| compound | space group | system | method | remark | net magnetization [μ_B/atom] | experiment |
|---|---|---|---|---|---|---|
| MgLaFe<sub>2</sub>Sb<sub>2</sub> | P-3m1 | - | MS0 | - | 0.74 | - |
| Ni3Co2 | Cmmm | - | DFT-r2SCAN | - | 1.19 | - |
| NbMnRuGa | F-43m | under biaxial strain of -4.5% in the (001) plane, other dimensions fixed | TM | - | 0.22 | - |
| NdNiAl<sub>2</sub> | Cmcm | - | DFT-PBEsol | doubtful: the run may have ended in a false, metastable or unconverged electronic or spin state | 0.91 | - |
| Ba<sub>2</sub>PdNiSb<sub>2</sub> | P-6m2 | +1.2% isotropic strain within the (0001) plane | v2-sregTM | - | 0.07 | - |
| K2CuC2O6 | Fdd2 | at 9 GPa | LDA+U | - | 0.09 | - |
| Fe<sub>3</sub>GaN | Cmcm | - | DFT-HSE06 | - | 1.91 | - |
| HMnOF | Cmc2<sub>1</sub> | - | DFT-PBEsol | - | 0.00 | - |
| Cs<sub>2</sub>LiCrH<sub>6</sub> | P-3m1 | - | DFT-HSE06 | - | 0.30 | - |
| UGe2 | Cmmm | +1.5% biaxial strain in the (100) plane | DFT-HSE06 | - | 0.63 | unstrained UGe2 (Cmmm): saturation moment per atom = 0.467 μB |
| TmCd<sub>3</sub> | Pm-3m | - | rMS-RPBEl | - | 0.34 | - |
| SrCuMnGe2 | F222 | I-4m2 order | DFT-r2SCAN | - | 0.80 | - |
| Cu<sub>2</sub>ZnO<sub>4</sub> | Fd-3m | - | DFT-PBEsol | doubtful: the run may have ended in a false, metastable or unconverged electronic or spin state | 0.00 | - |
| tetragonal Fe2PtNiN | #123 | external pressure of 15 GPa | DFT-r2SCAN | - | 1.30 | - |
| Mg<sub>6</sub>MnAs<sub>2</sub> | P-62m | - | TM | - | 0.42 | - |
| La<sub>2</sub>FeIr<sub>4</sub>Ge<sub>3</sub> | P-4m2 | - | optB86b-vdW | not the ground state | 0.23 | - |
| Fe<sub>3</sub>CoMnNi | P4mm | -0.8% isotropic strain within the (001) plane | PBEsol+SOC | - | 1.80 | - |
| trigonal BaNiO2 | #152 | cell parameters taken from BaZnO2 | DFT-HSE06 | - | 0.50 | - |
| Cr<sub>2</sub>Al | P-3m1 | parallel spin configuration | DFT-PBEsol | - | 0.00 | - |
| Mg2Ru3O8 | C2/m | - | DFT-r2SCAN | doubtful: two programs disagree under PBEsol | 0.31 | - |
| Ca2FeMoO6 | Fm-3m | - | mBEEF | - | 0.40 | Ca2FeMoO6 (monoclinic double perovskite, P21/c): saturation moment per atom = 0.37 μB (ceramic, SQUID magnetometry) |
| Cs<sub>3</sub>RhO<sub>4</sub> | I4/mmm | - | AM05 | - | 0.25 | - |
| Fe<sub>2</sub>PdNi<sub>5</sub> | Pbam | under biaxial strain of +1% in the (001) plane, other dimensions fixed | DFT-PBEsol | - | 1.18 | - |
| Fe<sub>5</sub>CoNi | Cm | -3% isotropic strain within the (100) plane | DFT-PBEsol | - | 2.13 | - |
| CrNi<sub>2</sub>Al<sub>3</sub> | P4/mmm | -2% isotropic strain within the (001) plane | BEEF-vdW | not the ground state | 0.00 | - |
| monoclinic Mo4ReS9Te | #8 | ε_biax = -0.8% in the (001) plane | HSE06+D3(BJ) | doubtful: the cells may be in different spin or electronic states, so their differences needn't come from the stated change | 0.04 | - |
| Cr<sub>4</sub>AlN<sub>3</sub> | P6<sub>3</sub>/mmc | lattice fixed to that of Ti<sub>4</sub>AlN<sub>3</sub> | DFT-r2SCAN | - | 1.40 | - |
| HfNbMn<sub>2</sub> | P4/mmm | - | DFT (LDA) | - | 0.00 | - |
| FeNi<sub>4</sub> | I4/m | - | HSE12 | - | 1.27 | Fe0.2Ni0.8 (alloy, Fm-3m): saturation moment per atom = 1.03 μB (magnetisation) |
| UNi<sub>2</sub>B<sub>2</sub>C | I4/mmm | uniaxially strained by +2.25% along [110], zero transverse strain | PBEsol+SOC | - | 0.00 | - |
| CoPt<sub>2</sub>Ni<sub>9</sub> | P-3m1 | - | DFT-r2SCAN | - | 0.81 | - |
| ScMn<sub>2</sub>Al<sub>5</sub> | I4/mmm | +0.8% isotropic strain within the (001) plane | DFT-r2SCAN | - | 0.00 | - |